Computed values

rMGGAC predicts that Al3AsP2 in Imm2, no. 44 has a theoretical bandgap of 2.20 eV. PBEsol predicts that C6MoSi4Ta in P3m1, no. 156 has a softest optical mode frequency at q = 0 (negative if unstable) of 42.98 cm^-1. LDA predicts that Sc4Si3 in I-43d has a theoretical bandgap of 0.00 eV. r2SCAN+SOC predicts that AuCuIn4 in P4/mmm, no. 123 (+1% biaxial strain parallel to (110)) has an electronic DOS in a window of about ±0.2 eV centered on the Fermi energy of 0.329 states/eV per atom, an E_strained − E_unstrained of 1.222 meV atom⁻¹ and a mean in-plane normal stress in the tension-positive convention of 0.989 GPa. r2SCAN gives beryllium telluride in P4_2/mnm, no. 136 (uniaxial strain ε = -2% along [110]) an E_strained − E_unstrained of 1.704 meV atom⁻¹ and a uniaxial tensile stress (negative in compression) of -1.125 GPa. PET-MAD-S 1.6+D3(BJ) (machine-learned potential) gives Ga5N2P3 in R3m a compression modulus of 113 GPa. BEEF-vdW predicts that CuHfSc2 in P4/mmm, no. 123 (uniaxial strain ε = -0.5% along [001]) has a cell volume per atom of 20.2 A^3/atom. MACE-MPA-0 (machine-learned potential) gives Ba2Mn2O8Sr in R-3m, no. 166 a cell volume per atom of 15.6 A^3/atom. r2SCAN predicts that CaLa2Mg3 in P4/mmm, no. 123 has a ΔE_f of -0.11 eV/atom. vdW-DF-cx predicts that In4BiN3 in P-43m has an electronic DOS in a window of about ±0.4 eV centered on the Fermi energy of 0.469 states/eV per atom and an enthalpy of mixing ΔH_mix from the F-43m end members InN and InBi of 354.5 meV atom⁻¹. PET-OMat-S (machine-learned potential) gives ScLaNi4 in F-43m a cell volume per atom of 15.2 A^3/atom. r2SCAN predicts that ScAlN2 in R-3m (at 2.5 GPa) has a theoretical minimum direct energy gap of 2.997 eV. PBEsol predicts that LaPtSb in F-43m, no. 216 has a softest optical mode frequency at q = 0 (negative if unstable) of 92.33 cm^-1, a κ_l,avg (300 K) of 1.274 W/m·K and a lattice thermal conductivity (κ_xx + κ_yy + κ_zz)/3 at room temperature with one isotope per element of 1.275 W/m·K. MACE-MPA-0 (machine-learned potential) gives AgLaOSe in P4/nmm, no. 129 a compression modulus of 68 GPa. r2SCAN gives Hf2Si in I4/mcm (+2.4% biaxial strain in the (001) plane, other dimensions held) a softest optical mode frequency at q = 0 (negative if unstable) of 102.7 cm^-1. r2SCAN gives Mg3BN3 in P4/mmm a CBM effective mass of 0.30 m_e. AM05 gives Ag6AuLiPt4 in I4/mmm, no. 139 (remark: doubtful: it includes the strain energy of another functional's geometry) a ΔE_f of -0.05 eV/atom. optB88-vdW predicts that Cu4Ni2Sb3Sn3 in R32, no. 155 (+2% biaxial strain parallel to (11-20)) has an electronic DOS in a window of about ±0.4 eV centered on the Fermi energy of 0.418 states/eV per atom. r2SCAN gives Nb5Pd in Cmmm, no. 65 (+1% biaxial strain parallel to (010)) (remark: without LO-TO splitting) a highest-frequency Γ mode without LO–TO splitting of 229 cm^-1. PBEsol gives CrNb4 in R-3m, no. 166 a cell volume per atom of 16.2 A^3/atom. r2SCAN gives CGe4SiSn2 in Fmm2, no. 42 (uniaxial strain ε = +1.6% along [001]) (remark: without LO-TO splitting) a highest-frequency Γ mode without LO–TO splitting of 546 cm^-1. HSE12s+SOC gives AuIn3Ni4 in P4/mmm, no. 123 a theoretical bandgap of 0.00 eV. r2SCAN gives AlW3 in Pm-3n, no. 223 a compression modulus of 270 GPa. HSE12 gives MgPtSn in F-43m, no. 216 a softest optical mode frequency at q = 0 (negative if unstable) of 143.1 cm^-1. r2SCAN gives CdSbTeTl in R3m, no. 160 a ΔE_f of -0.21 eV/atom. SevenNet-l3i5 (machine-learned potential) predicts that BrCsHORb in Cm, no. 8 has a shear modulus (VRH average) of 4.23 GPa, a VRH Young's modulus of 11.07 GPa, a Poisson's ratio (Voigt–Reuss–Hill average) of 0.307, a longitudinal wave speed c_L in a polycrystal of 2.130 km/s, a transverse sound velocity v_t of the polycrystalline aggregate of 1.123 km/s and a θ_D^el of 118.8 K. LDA predicts that CdMg3S2Te3Zn in Cm, no. 8 has a theoretical bandgap of 1.14 eV. r2SCAN gives Co3Cs2KSe6 in C2/m, no. 12 (+1.2% biaxial strain parallel to (100)) a cell volume per atom of 23.3 A^3/atom. r2SCAN predicts that LiPdP in F-43m has a ΔE_f of -0.54 eV/atom. HISS gives Ba2CaMoO6 in C2/m, no. 12 a cell volume per atom of 14.5 A^3/atom. When Ba2CaMoO6 (Fm-3m) is measured, the volume is 14.71 Å³/atom (diffraction). DD-RSH-CAM predicts that NaCdPO4 in I-4 (+3% biaxial strain in the (100) plane, other dimensions held) has a theoretical minimum direct energy gap of 8.158 eV. r2SCAN predicts that GaTi2Zn in P4/mmm, no. 123 has a length of lattice vector a of 3.994 angstrom, a unit-cell parameter c of 3.837 angstrom, a density ρ of 6.262 g/cc and an average nearest-neighbor distance of 2.769 angstrom.